How well do first-principles methods describe ScRh3 (Pm-3m)?

### Formation energy
| source | value | notes |
|---|---|---|
| GGA-PBEsol | -0.595 eV/atom | calculated |
| MACE-MPA-0 (a learned potential that was trained on PBE), at its own relaxed structure and not DFT's | -0.607 eV/atom | calculated |
| r2SCANh | -0.717 eV/atom | calculated |
| r2SCAN+SOC | -0.653 eV/atom | calculated |
| GGA-PBE | -0.6 eV/atom | calculated |
| RPA, on the r2SCAN structure | -0.6 eV/atom | calculated |
| vdW-DF-cx | -0.612 eV/atom | calculated |
| PBE0 | -0.777 eV/atom | calculated |
| optB88-vdW | -0.659 eV/atom | calculated |
| PET-OMATPES (a learned potential that was trained on r2SCAN), at its own relaxed structure and not DFT's | -0.637 eV/atom | calculated |
| LDA | -0.62 eV/atom | calculated |
| optB86b-vdW | -0.624 eV/atom | calculated |
| revPBE+D3 | -0.641 eV/atom | calculated |
| vdW-DF3-opt2 | -0.626 eV/atom | calculated |
| measured | -206.8 kJ/mol, or -0.5358 eV/atom | formation enthalpy, powder, direct synthesis calorimetry |
| measured | -207 kJ/mol, or -0.536 eV per atom | formation enthalpy, give or take 0.015, by direct synthesis calorimetry |

### Volume
| source | value | notes |
|---|---|---|
| rev-vdW-DF2 | 14.82 Å³/atom | calculated |
| AM05 | 14.45 Å³/atom | calculated |
| HSE06 | 14.64 Å³/atom | calculated |
| GGA-PBEsol | 14.51 Å³/atom | calculated |
| PET-OMat-S (machine-learned potential) | 15.13 Å³/atom | calculated |
| GGA-PBE | 15.13 Å³/atom | calculated |
| BLYP | 15.86 Å³/atom | calculated |
| r²SCAN | 14.78 Å³/atom | calculated |
| vdW-DF-cx | 14.58 Å³/atom | calculated |
| optB86b-vdW | 14.78 Å³/atom | calculated |
| LDA | 14.13 Å³/atom | calculated |
| PBE+D3 | 14.61 Å³/atom | calculated |
| PBE0 | 14.64 Å³/atom | calculated |
| rVV10 | 15.48 Å³/atom | calculated |
| measured | 14.81 Å³/atom | diffraction |

### Lattice constant a
| source | value | notes |
|---|---|---|
| r2SCANh | 3.883 Å | calculated |
| MS2 | 3.885 Å | calculated |
| GGA-PBEsol | 3.872 Å | calculated |
| GGA-PBE | 3.926 Å | calculated |
| PBE0 | 3.884 Å | calculated |
| HSE06+D3 | 3.827 Å | calculated |
| revPBE | 3.947 Å | calculated |
| optB86b-vdW | 3.896 Å | calculated |
| BEEF-vdW | 3.945 Å | calculated |
| LDA | 3.838 Å | calculated |
| PBE+D3 | 3.88 Å | calculated |
| HSE06 | 3.883 Å | calculated |
| revTPSS | 3.878 Å | calculated |
| r²SCAN | 3.896 Å | calculated |
| measured | 3.898 Å | diffraction |
| measured | 3.9 Å | diffraction |
| measured | 3.903 Å | polycrystal |
| measured | 3.909 Å | diffraction |